Calculated properties

Hf1 O8 Ti3 (space group C222), biaxially strained by -1% in the (001) plane
functional: PET-OMat-S (machine-learned potential)
volume: 12.2 Å³ per atom

Al3 N8 Sc3 Y2 (space group Cm)
functional: r²SCAN
volume: 11.5 Å³ per atom

half-Heusler MgAuSn, external pressure of 1.5 GPa
functional: PBE
volume: 22.5 Å³ per atom
measured: MgAuSn (F-43m) at ambient pressure: volume 21.95 Å³/atom (diffraction)

Fe1 Mn1 P2 (space group Pmn2<sub>1</sub>)
functional: PBEsol
volume: 11.0 Å³ per atom